## Bi1 In1 Se4 Sn1, nanosheet
PW91 results
theoretical bandgap: 0.66 eV

## LiF (space group Fm-3m), -0.5% uniaxial strain along [001]
HSE06@PBE results
theoretical bandgap: 11.06 eV
observed: unstrained LiF (NaCl structure, Fm-3m): band gap 13.6 eV

## LiZnB2 (space group P-6m2), at 6 GPa
PBE results
theoretical bandgap: 0.00 eV

## Hf1 Mo2 Si2 Zr1 (space group Pmc21), -1.6% biaxial strain in the (001) plane
r2SCAN results
theoretical bandgap: 0.00 eV

## SrReH9 (space group P63/mmc)
HSE06@PBE results
theoretical bandgap: 4.81 eV

## ZnZrO3 (space group R3c)
r2SCAN results
theoretical bandgap: 4.41 eV

## Al2 Hf1 O6 Sr1 (space group P4/mmm)
PBE0@PBE results
theoretical bandgap: 4.60 eV

## Cd1 Te6 Zn5 (space group P3m1)
PBE results
theoretical bandgap: 1.20 eV

## CdHgZn2S4 (space group P3m1), -3% biaxial strain in the (0001) plane, other dimensions held
HSE06 results
theoretical bandgap: 1.74 eV

## CuPt-ordered InGaP2 (space group R3m)
r2SCAN results
theoretical bandgap: 1.08 eV
observed: band gap 1.85 eV (CuPt-ordered, 298 K, ordered alloy, smallest gap observed)

## ordered WSe1.75Te0.25 (space group P3m1), -2.4% biaxial strain in the (0001) plane
revPBE results
theoretical bandgap: 0.77 eV

## Sr2NbTiO6 (space group P4/mmm), +1.5% biaxial strain in the (110) plane
PBEsol results
theoretical bandgap: 0.00 eV

## Cd1 S5 Se1 Zn5 (space group P3m1), -1.6% biaxial strain in the (10-10) plane
PBE results
theoretical bandgap: 1.22 eV

## Ca2 O8 P2 Sr1 (space group R-3m)
PBEsol+D3(BJ) results
theoretical bandgap: 5.40 eV

## Hg1 Te1 (space group F-43m)
HSE06 results
theoretical bandgap: 0.00 eV
observed: band gap 0 eV (a semimetal, at an unstated temperature)

## Ag2 Cu1 Nb1 O4 (space group P-6m2)
PBEsol results
theoretical bandgap: 0.00 eV